DFT results

Experiment gives CuSiO3·H2O (R-3) a formation enthalpy of -1.761 eV/atom (dioptase).
Q: What does PBE+D3 give for CuSiO3·H2O dioptase?
A: The formation energy from the elements is -1.54 eV atom⁻¹.

Q: What does HSE give for cubic silicon pyrophosphate (Pa-3, cubic)?
A: The formation energy from the elements is -2.39 eV atom⁻¹.

Q: What does revPBE give for WAl4 (Cm, monoclinic)?
A: The formation energy from the elements is -0.14 eV atom⁻¹.

Experimentally, SnSe (Pnma) has a formation enthalpy of -86.4 kJ/mol, or -0.448 eV/atom.
Q: What does GGA-PBEsol give for alpha-tin selenide?
A: The formation energy from the elements is -0.43 eV atom⁻¹.

Experimentally, Ni2Si (Pnma) has a formation enthalpy of -33.6 kcal/mol (298 K).
Task: estimate the B3LYP result for dinickel silicide (Pnma, orthorhombic).
Answer: formation energy from the elements -0.44 eV atom⁻¹

As measured, YSb (Fm-3m) has a formation enthalpy of -249.3 kJ/mol, or -1.292 eV/atom (powder, high-temperature direct synthesis calorimetry).
Task: estimate the MS2 result for B1 yttrium antimonide.
Answer: formation energy from the elements -1.21 eV atom⁻¹

Q: What does HSEsol give for Ce3Ga3Ge2O10S3 (P-62c, hexagonal)?
A: The formation energy from the elements is -2.35 eV atom⁻¹.

When NaNO2 (Imm2) is measured, the formation enthalpy is -85.9 kcal/mol (298 K).
Task: estimate the r2SCAN+rVV10 result for sodium nitrite (Imm2, orthorhombic).
Answer: formation energy from the elements -0.98 eV atom⁻¹

Task: estimate the vdW-DF-cx result for spinel ZnCr2Se4.
Answer: formation energy from the elements -0.55 eV atom⁻¹

Measurements on TiAg (P4/nmm) find a formation enthalpy of -3.199 kJ/mol (powder, direct synthesis calorimetry).
Q: What does revPBE give for B11 TiAg (P4/nmm, tetragonal)?
A: The formation energy from the elements is -0.07 eV atom⁻¹.

Task: estimate the RPBE result for XA-type Fe2CoSi.
Answer: formation energy from the elements -0.34 eV atom⁻¹

As measured, Zr2Ni (I4/mcm) has a formation enthalpy of -93.5 kJ/mol (by direct synthesis calorimetry).
Task: estimate the r2SCAN+D3 result for CuAl2-type Zr2Ni.
Answer: formation energy from the elements -0.31 eV atom⁻¹

When ScRh3 (Pm-3m) is measured, the formation enthalpy is -207 kJ/mol (give or take 0.015, by direct synthesis calorimetry).
Task: estimate the vdW-DF2 result for ScRh3 (Pm-3m).
Answer: formation energy from the elements -0.69 eV atom⁻¹

Q: What does r2SCAN+D4 give for Ce15B8N25 (R-3c)?
A: The formation energy from the elements is -1.66 eV atom⁻¹.

Experiment gives Pd3Pb (Pm-3m) a formation enthalpy of -118.4 kJ/mol (high-temperature direct synthesis calorimetry).
Task: estimate the PET-OMATPES (a learned potential that was trained on r2SCAN), at its own relaxed structure and not DFT's result for zvyagintsevite (Pd3Pb).
Answer: formation energy from the elements -0.30 eV atom⁻¹

Task: estimate the PBE+D3 result for alpha-titanium silicon carbide.
Answer: formation energy from the elements -0.90 eV atom⁻¹

In experiments on Mn5Si3 (P63/mcm), the formation enthalpy is -231 kJ/mol (298 K).
Q: What does PET-OMATPES (a learned potential that was trained on r2SCAN), at its own relaxed structure and not DFT's give for D8₈ Mn5Si3?
A: The formation energy from the elements is -0.46 eV atom⁻¹.

In the lab, BaC2 (I4/mmm) shows a formation enthalpy of -18 kcal/mol (298 K).
Task: estimate the RPA result for tetragonal barium carbide (geometry: r2SCAN).
Answer: formation energy from the elements -0.19 eV atom⁻¹

As measured, TaMn2 (P63/mmc) has a formation enthalpy of -43 kJ/mol (give or take 0.026, by direct synthesis calorimetry).
Task: estimate the vdW-DF2 result for TaMn2 (P6_3/mmc, hexagonal).
Answer: formation energy from the elements -0.23 eV atom⁻¹

Q: What does revPBE give for beta-lithium gallate?
A: The formation energy from the elements is -1.90 eV atom⁻¹.

Q: What does B3LYP give for m-lanthanum niobate?
A: The formation energy from the elements is -3.48 eV atom⁻¹.

In experiments on GaP (F-43m), the formation enthalpy is -102 kJ/mol (cubic).
Task: estimate the BLYP result for gallium phosphide.
Answer: formation energy from the elements -0.45 eV atom⁻¹

Task: estimate the HSEsol result for EuZn2P2 (P-3m1, trigonal).
Answer: formation energy from the elements -0.83 eV atom⁻¹

Task: estimate the r2SCANh result for Zr2InC MAX phase.
Answer: formation energy from the elements -0.87 eV atom⁻¹